Calculated properties

- C<sub>12</sub>H<sub>16</sub>CdN<sub>2</sub>O<sub>8</sub> (C2/m), at a pressure of 4.5 GPa: DSH theoretical lowest direct band-gap energy E<sub>dir</sub> 5.977 eV
- Ge5MgSe4Te2 (Pmm2): LDA formation energy from the elements -0.2 eV per atom
- YIrGe<sub>2</sub> (Cmcm): GGA-PBEsol density of states N(E) averaged over approximately E<sub>F</sub> ± 0.2 eV 0.419 states/eV per atom, Voigt–Reuss–Hill shear modulus 33.57 GPa, Hill-averaged Young's modulus 92.25 GPa, Poisson's ratio ν<sub>H</sub> in the Hill approximation 0.374, polycrystalline longitudinal sound velocity 4.234 km s⁻¹, transverse elastic wave velocity in the polycrystal 1.899 km s⁻¹
- Sc<sub>2</sub>SbS (Pmmn): r²SCAN density of states N(E) averaged over approximately E<sub>F</sub> ± 0.2 eV 0.461 states/eV per atom, Voigt–Reuss–Hill shear modulus 52.11 GPa, Hill-averaged Young's modulus 128.4 GPa, Poisson's ratio ν<sub>H</sub> in the Hill approximation 0.232, polycrystalline longitudinal sound velocity 5.690 km s⁻¹, transverse elastic wave velocity in the polycrystal 3.360 km s⁻¹
- AsAl<sub>3</sub>N<sub>3</sub>Sb (Cm): r²SCAN cell volume per atom 19 Å3/atom
- Mg2ZnBN3 (P63/mmc), -0.75% biaxial strain in the (0001) plane: PET-OMat-S (machine-learned potential) cell volume per atom 12 Å3/atom
- Ba<sub>2</sub>PtCuAl<sub>4</sub> (Amm2): HSE formation energy from the elements -0.6 eV per atom
- Sc3FeO6 (R-3): r²SCAN (remark: not the ground state) K<sub>0</sub> 187 GPa
- Nb<sub>8</sub>Au (I4/mmm): PET-OMAD-S (machine-learned potential) (remark: without LO-TO splitting) highest-frequency Γ mode without LO–TO splitting 202 cm-1
- Mo<sub>6</sub>Al<sub>7</sub> (R-3m): PET-OMat-S (machine-learned potential) formation energy from the elements -0.1 eV per atom
- Ba<sub>3</sub>SrNi<sub>2</sub>Bi<sub>2</sub>O<sub>12</sub> (P-4m2): r²SCAN a 5.752 Å, c-axis lattice parameter 8.127 Å, ρ 7.576 g/cm^3, mean NN distance 2.137 Å
- CaScSb2 (I4/mmm): GGA-PBEsol density of states N(E) averaged over approximately E<sub>F</sub> ± 0.2 eV 0.803 states/eV per atom
- MgZrGa<sub>6</sub> (C2/m), ordered, space group C2/m: PET-OMAD-S (machine-learned potential) Voigt–Reuss–Hill shear modulus 27.96 GPa, Hill-averaged Young's modulus 75.00 GPa, frequency of the highest optical mode at Γ in the computed cell 254.1 cm-1, relative energy E<sub>rel</sub> (reference: P4/mmm ordering) -3.106 meV/atom, Poisson's ratio ν<sub>H</sub> in the Hill approximation 0.341, polycrystalline longitudinal sound velocity 4.204 km s⁻¹
- C34H20F4O2 (P-1), at 3 GPa: r²SCAN+D3(BJ) a 5.833 Å, b 8.788 Å, c-axis lattice parameter 11.15 Å, ρ 1.748 g/cm^3, mean NN distance 1.173 Å, shortest C–neighbor distance in the first coordination shell 1.075 Å [measured: C34H20F4O2 (P-1): a = 6.081, b = 9.267 Å (single crystal, 93.1 K, single-crystal X-ray diffraction, on the paper's own axes)]
- Rb<sub>2</sub>MgMnF<sub>6</sub> (Fm-3m), ferromagnetically ordered: TPSSh magnetic moment per atom 0.5 μ_B/atom
- CuCdHgGaSe4 (I-4): GGA-PBEsol formation energy from the elements -0.4 eV per atom
- LiAg<sub>2</sub>NiO<sub>3</sub> (P1): r²SCAN magnetic moment per atom 0.1 μ_B/atom
- Cs<sub>3</sub>LuF<sub>6</sub> (Fm-3m): r²SCAN effective mass of electrons 0.47 m_e
- BiSbOSe<sub>2</sub> (Cmc2<sub>1</sub>): r²SCAN hole effective mass m<sub>h</sub>* harmonically averaged over directions 0.495 m_e
- LiBa4Bi3O12 (Im-3m), on the lattice of LiBa4Ta3O12: r²SCAN strong-absorption onset (α = 10 μm⁻¹) 3.176 eV, reflectivity at 589 nm 16.08 %, refractive index at 589 nm 2.318, imaginary refractive index (589 nm) 0.197, refractive index at 193 nm 2.339, imaginary refractive index (193 nm) 0.615
- Pt<sub>2</sub>NiSi<sub>3</sub> (R3m), -3% isotropic strain within the (11-20) plane: SOGGA theoretical VBM–CBM gap 0.0 eV
- CoTi<sub>2</sub>O<sub>4</sub> (Fd-3m): GGA-PBEsol density of states N(E) averaged over approximately E<sub>F</sub> ± 0.4 eV 0.702 states/eV per atom, spin polarization near E<sub>F</sub> -56.35 %, max. atomic spin moment m<sub>s</sub> 2.054 μB
- CsBrF<sub>6</sub> (R-3m): HSE theoretical VBM–CBM gap 5.3 eV
- ZnSnSi<sub>2</sub>O<sub>6</sub> (R-3): MACE-MPA-0 (machine-learned potential) (remark: doubtful: it includes the strain energy of another functional's geometry) formation energy from the elements -2.2 eV per atom